1. yttrium nickel borocarbide (I4/mmm): BLYP energy of formation -0.5 eV/atom
2. C15 GdRh2: optB88-vdW energy of formation -0.8 eV/atom; vs measured: formation enthalpy -196.2 kJ/mol, or -0.6778 eV/atom (powder, direct synthesis calorimetry)
3. Cu2ZnSnSe4 (I-42m): r²SCAN+rVV10, corrected for spin-orbit coupling energy of formation -0.5 eV/atom; vs measured: Cu2ZnSnSe4 (I-4): formation enthalpy -392 kJ/mol (calorimetry of direct synthesis from the elements)
4. KCu3S2 (C2/m): r²SCAN-L energy of formation -0.5 eV/atom
5. CdI2-type titanium dichloride: MS2 energy of formation -1.7 eV/atom; vs measured: formation enthalpy -515 kJ/mol (CdI2 type)
6. rhombohedral titanium trifluoride (R-3c): DFT (LDA) energy of formation -3.5 eV/atom; vs measured: formation enthalpy -1435.5 kJ/mol (298.15 K)
7. zinc-blende InAs (F-43m): HSE06+D3 energy of formation -0.3 eV/atom; vs measured: formation enthalpy -58.6 kJ/mol (298 K)
8. cubic cesium lead chloride (Pm-3m): r²SCAN0 energy of formation -1.8 eV/atom
9. dolerophanite (copper oxysulfate): HSE06+D3 energy of formation -1.1 eV/atom; vs measured: formation enthalpy -1.188 eV/atom (powder, 298.15 K, HCl solution calorimetry)
10. C15 ZrCr2 (Fd-3m): vdW-DF-cx energy of formation 0.0 eV/atom
11. BGSe (Pc): optB86b-vdW energy of formation -0.9 eV/atom
12. scheelite strontium tungstate (I4_1/a): PBE+U energy of formation -2.8 eV/atom; vs measured: formation enthalpy -1639 kJ/mol, or -2.832 eV/atom (298 K, Barin's thermochemical tables)
13. full-Heusler Ni2ZrSn: MS2 energy of formation -0.5 eV/atom
14. L12 HfRh3: vdW-DF3-opt2 energy of formation -0.8 eV/atom
15. δ-tantalum nitride: revTPSS energy of formation -0.9 eV/atom; vs measured: TaN (hexagonal): formation enthalpy -251 kJ/mol (298 K)
16. palladium iodate (Pbca): r²SCANh energy of formation -0.3 eV/atom
17. rock-salt LaSe (Fm-3m): DFT (r2SCAN) energy of formation -2.2 eV/atom; vs measured: formation enthalpy -398.5 kJ/mol, or -2.0651 eV/atom (298 K)
18. sulvanite Cu3VS4 (P-43m): PBE+D3 energy of formation -0.5 eV/atom
19. Cs2ZnGe3Te8 (P2_12_12_1): hybrid DFT (HSE06) energy of formation -0.5 eV/atom
20. zinc bromide (I4_1/acd): RPBE (remark: it relaxed far from the starting structure) energy of formation -0.9 eV/atom; vs measured: formation enthalpy -328 kJ/mol (298 K)
21. chalcopyrite CuGaTe2 (I-42d): r²SCANh energy of formation -0.4 eV/atom; vs measured: formation enthalpy -168.2 kJ/mol
22. half-Heusler HfPdSn (F-43m): HSE06+D3 energy of formation -0.9 eV/atom
23. bismuth thiophosphate (Ibca): B3LYP energy of formation -0.3 eV/atom
24. double perovskite tricalcium tungstate: HSE06+D3 energy of formation -2.9 eV/atom; vs measured: formation enthalpy -2933 kJ/mol, or -3.0399 eV/atom (298 K)
25. tantalum nickel sulfide (Cmcm): vdW-DF2 energy of formation -1.0 eV/atom
26. alpha-manganese sulfate: DFT (PBEsol) energy of formation -1.5 eV/atom; vs measured: formation enthalpy -1063 kJ/mol (orthorhombic, 298 K)
27. In2BP3O12 (P6_3/m): r²SCANh energy of formation -2.3 eV/atom
28. KGaSnSe4 (I222): optB88-vdW energy of formation -0.7 eV/atom
29. orthorhombic tungsten ditelluride: optB86b-vdW energy of formation -0.1 eV/atom; vs measured: formation enthalpy -38 kJ/mol (single crystal, 298.15 K, fluorine combustion calorimetry)
30. iodine monochloride (P2_1/c): optB88-vdW energy of formation -0.3 eV/atom; vs measured: formation enthalpy -8.03 kcal/mol, or -0.174 eV/atom (298 K)
31. palmierite-type barium orthovanadate: r²SCAN+D3 energy of formation -3.2 eV/atom
32. FeSi-type RuGe: MS2 energy of formation -0.4 eV/atom